Calculated properties

Formula  Symmetry  System  Functional  Remark  Result
Tm6CuSb2  P-62m  -  r2SCAN  -  shear modulus 38 GPa; Young's modulus 96 GPa
Zr5Pd4CuSn5  Imm2  -  r2SCAN  -  theoretical band gap 0.00 eV
FeB(001) surface  Pccn, #56  -  PET-MAD, on structures that it relaxed and DFT didn't  on (001), with the saddle 0.31 eV below the gas  barrier to splitting gaseous H2 by a learned potential, which relaxed the structures 0.00 eV
ZrTm$_2$N$_3$  P$\bar{3}$m1, #164  -  r2SCAN  -  density 10.04 g/cm³; energy above competing phases 2 meV/atom; states at Fermi level 0.16 per eV per atom
Rb6OSeF2  R-3  -  HSE06  -  theoretical least direct gap 2.03 eV
VNH$_3$O$_2$F  Pc, #7  -  r2SCAN+D4  -  theoretical least direct gap 2.47 eV
PbZnB$_2$O$_6$  P2/c, #13  -  r2SCAN+rVV10  -  density 6.10 g/cm³; energy above competing phases 169 meV/atom; cohesive energy 5.27 eV/atom
Pt$_6$Co$_2$B  Fm$\bar{3}$m, #225  -  r2SCAN  -  volume 14.2 Å³ per atom
SrBe4SnO7  P63mc  -  r2SCAN+rVV10  -  theoretical band gap 5.37 eV
Ti$_2$Ge$_2$N  P6$_3$/mmc, #194  V$_{\mathrm{Ge}}$[0] defect  PBEsol  -  change of the net moment by a vacancy 0.00 μB
Ag$_{31}$CuS$_8$O$_{32}$Te$_8$  P1, #1  -  r2SCANh  -  net moment 0.00 μB per atom
B27-TiB  -  pH: 7  a Pourbaix diagram (r2SCAN, with tabulated energies of ions and oxides)  -  driving force to decompose in water at pH 7 and 1.23 V 7.07 eV per atom; share of its atoms other than O and H that dissolve or leave as gas at pH 7 and 1.23 V 50 %; volume of the solids with oxygen that it turns into at pH 7 and 1.23 V, over its own 1.5
AlMg$_2$NaO$_4$  Pmn2$_1$, #31  -  HSE06  -  theoretical band gap 5.37 eV
Hf$_{20}$C$_{16}$Sb$_8$I  P$\bar{3}$m1, #164  -  r2SCAN+rVV10  -  theoretical band gap 0.00 eV
double perovskite BiYBa$_2$O$_6$  Fm$\bar{3}$m, #225  -  r2SCAN  -  density 6.97 g/cm³; energy above competing phases 7 meV/atom; cohesive energy 5.42 eV/atom
Ga$_2$Nb$_3$  P4/mbm, #127  -  r2SCAN  -  net moment 0.00 μB per atom
BaSrTi2O6  R3m  (11-26) surface  r2SCAN  -  surface energy 1.39 J/m²
BeMgTe$_2$  P4$_1$2$_1$2, #92  -  r2SCAN+rVV10  -  density 4.20 g/cm³; energy above competing phases 88 meV/atom; cohesive energy 3.33 eV/atom
SrSi7P10  P1  -  the study of doping limits (r2SCAN, against HSE06's band edges)  -  n-type doping limit below the conduction-band bottom -0.50 eV; p-type doping limit above the valence-band top 0.34 eV
Ir$_9$Rh$_{14}$Tb$_8$Ba$_4$  P2/m, #10  -  r2SCAN  -  bulk modulus 125 GPa
Ti$_5$K$_2$O$_{10}$  Cmcm, #63  -  SCAN  -  volume 14.3 Å³ per atom
Fe7Ni2  P-3m1  -  r2SCAN  -  energy of formation -0.04 eV per atom
IrBaSi  P4/nmm, #129  -  r2SCAN  -  bulk modulus 36 GPa
AlSiCN  Pmm2, #25  -  r2SCAN  -  density 3.24 g/cm³; energy above competing phases 29 meV/atom; cohesive energy 6.10 eV/atom
Mg3ZnInGa7Te16  P-4  -  r2SCAN  -  energy of formation -0.56 eV per atom
Bi$_2$Zr$_3$N$_2$  P$\bar{3}$m1, #164  -  r2SCAN  -  net moment 0.00 μB per atom
VBiPbO$_5$  P$\bar{1}$, #2  -  r2SCAN  -  density 7.03 g/cm³; energy above competing phases -9 meV/atom; cohesive energy 4.94 eV/atom
TiCoGe  F-43m  -  r2SCAN  -  density 6.70 g/cm³; energy above competing phases 121 meV/atom; cohesive energy 4.87 eV/atom; states at Fermi level 0.88 per eV per atom
HfLuSr$_3$O$_5$N  Cc, #9  -  r2SCAN  -  density 7.01 g/cm³; energy above competing phases 121 meV/atom; cohesive energy 6.19 eV/atom
Pt$_2$Ni$_3$Fe  C2/m, #12  -  a learned potential, on a structure that the potential relaxed and DFT didn't  -  volume by a learned potential, on a structure that it relaxed and DFT didn't 12.55 Å³ per atom; formation energy by a learned potential, on a structure that it relaxed and DFT didn't -0.134 eV per atom; energy above rivals by a learned potential, on a structure that it relaxed and DFT didn't 62 meV per atom
Zr$_9$CsSe$_{12}$  P$\bar{6}$2m, #189  -  r2SCAN  the magnetic order is undecided  largest atomic moment 0.37 μB; magnetisation 0.10 T; size of the spin polarisation at Fermi level 25 %; lead of parallel spins over the best other order 0.0 meV per magnetic atom
Ta$_3$P  I$\bar{4}$2m, #121  -  r2SCAN+rVV10  -  bulk modulus 237 GPa